First-principles data

compound & symmetry & system & lab value & method & result \\
\hline
rock-salt scandium monosulfide & - & spin-paired calculation & ScS (NaCl type, Fm-3m): formation enthalpy = -2.14 eV/atom (298 K) & GGA-PBE & ΔE_f -1.89 eV per atom \\
tetragonal Au12S5Br2 & No. 121 & - & - & r²SCAN+rVV10 & volumetric mass density 9.65 g/cm³; energy relative to competing phases 30 meV atom⁻¹; energy of cohesion 3.41 eV per atom \\
tetragonal NdThGeP & No. 109 & - & - & r²SCAN & ΔE_f -1.36 eV per atom \\
MgMnVSe3 & P3m1 & double counting: following, kelvin: 600 & - & PBEsol+DMFT at 600 K, paramagnetic & paramagnetic DFT+DMFT gap 1.7 eV; maximum single-axis long-lived local moment of the paramagnetic phase from DMFT 4.8 μ_B; maximum instantaneous local moment along a single axis (DMFT) 4.82 μ_B \\
AlTaO4 & I41md & - & AlTaO4 (C2/m): volume = 11.73 Å³/atom (diffraction) & GGA-PBE & mean atomic volume 10.6 Å^3/atom \\
rhombohedral LaBiOSe2 & No. 166 & - & - & HSE06+D3 & calculated smallest valence-to-conduction band separation at the same k-point 1.50 eV; volumetric mass density 7.33 g/cm³; energy relative to competing phases 14 meV atom⁻¹ \\
orthorhombic Bi2AuO2I3 & No. 67 & - & - & r²SCAN+rVV10 & mean atomic volume 26.1 Å^3/atom \\
trigonal K4Mo3Re6O27 & No. 156 & - & - & r²SCAN & volumetric mass density 6.59 g/cm³; energy relative to competing phases 53 meV atom⁻¹; energy of cohesion 5.51 eV per atom; total density of states (TDOS) at E_F 0.20 per eV per atom \\
tetragonal Sr3La6Co2N9 & No. 139 & - & - & r²SCAN & mean atomic volume 18.3 Å^3/atom \\
rhombohedral KIO3 (potassium iodate) & No. 161 & - & KIO3 (P1): optical gap = 4.02 eV (single crystal, 298 K, optical absorption edge) & an optimally tuned hybrid with spin-orbit coupling & calculated energy band gap 4.90 eV \\
Ba4Ta2O9 & P63/m & - & - & r²SCAN & magnetic moment 0.00 Bohr magnetons per atom \\
LaPtAl & P21/c & - & - & r²SCAN & calculated energy band gap 0.00 eV \\
monoclinic SrPb3Mn4O4(BO3)4 & No. 6 & - & - & r²SCAN+U & highest magnetic moment on any atom 3.31 μ_B; magnetic polarization J 0.55 T; energy by which FM order is favored over the best competing order 2 meV per magnetic atom \\
orthorhombic LiCuGe & No. 63 & - & - & r²SCAN & energy relative to competing phases 20 meV atom⁻¹; total density of states (TDOS) at E_F 0.24 per eV per atom \\
orthorhombic K2Be3Se4 & No. 72 & - & - & r²SCAN & ΔE_f -1.12 eV per atom \\
monoclinic LaTiNbO6 & No. 8 & - & - & r²SCAN & K_0 130 GPa \\
orthorhombic Ta2NbI7 & No. 71 & spin-paired calculation & - & r²SCAN+rVV10 & ΔE_f -0.55 eV per atom \\
orthorhombic Cu2PdO2 & No. 65 & - & - & HSE & magnetic moment 0.00 Bohr magnetons per atom \\
HfIrB & Pnma & - & - & r²SCAN & magnetic moment 0.00 Bohr magnetons per atom \\
rhombohedral AlRh(BO3)2 & No. 148 & - & - & DD-r²SCANH with spin-orbit coupling & calculated energy band gap 5.08 eV \\
rhombohedral BaTeF6 & No. 166 & - & BaTeF6 (Fdd2): volume = 16.11 Å³/atom (diffraction) & r²SCAN & mean atomic volume 16.0 Å^3/atom \\
orthorhombic dicalcium stannide & - & - & - & HSE06 under pressure (with r²SCAN's cells and pressures) & HSE06 hydrostatic gap deformation potential ∂E_g/∂ln V 4.47 eV; HSE06 volume deformation potential of the minimum direct band gap 4.47 eV \\
trigonal Cu2ZrCl6 & No. 147 & - & - & r²SCAN & calculated energy band gap 1.75 eV \\
orthorhombic RbAuCO3 & No. 65 & - & - & HSE06+D3 & calculated energy band gap 1.82 eV \\
monoclinic RbK3Cl5 & No. 12 & - & - & r²SCAN+rVV10 & mean atomic volume 35.1 Å^3/atom \\
AuHg & P-3m1 & - & - & r²SCAN & ΔE_f 0.10 eV per atom \\
orthorhombic PbC8Bi & No. 47 & - & - & r²SCAN+rVV10 & volumetric mass density 5.46 g/cm³; energy of cohesion 6.60 eV per atom; total density of states (TDOS) at E_F 0.166 per eV per atom \\
orthorhombic K2Te5 & No. 64 & - & - & r²SCAN+rVV10 & ΔE_f -0.59 eV per atom \\
tetragonal BeHF & No. 119 & - & - & HSE & calculated smallest valence-to-conduction band separation at the same k-point 7.96 eV \\
rhombohedral CaY2H4 & No. 166 & - & - & r²SCAN & volumetric mass density 3.36 g/cm³; energy relative to competing phases 112 meV atom⁻¹; energy of cohesion 3.38 eV per atom; total density of states (TDOS) at E_F 0.25 per eV per atom \\
otavite (cadmium carbonate) & No. 167 & - & volume = 11.39 Å³/atom (diffraction) & r²SCAN & mean atomic volume 11.5 Å^3/atom \\
rhombohedral Ta2Cr3Fe & No. 166 & - & - & GGA-PBEsol & magnetic moment 0.21 Bohr magnetons per atom \\